Formula	Symmetry	System	experiment	Functional	Volume [Å³ per atom]
beta-Cr2N	-	uniaxial strain ε = +1% along [1-100]	unstrained Cr2N (P-31m): volume = 9.97 Å³/atom (diffraction)	PET-OMat-S (machine-learned potential)	9.6
tetragonal Cu6MgGe	P4/mmm	-	-	PBEsol	12.5
Pb4CdTe5	C2/m	at 4.5 GPa	-	PET-OMat-S (machine-learned potential)	31.0
monoclinic Bi2InSe4Cl	C2/m	-	-	vdW-DF3-opt2	26.2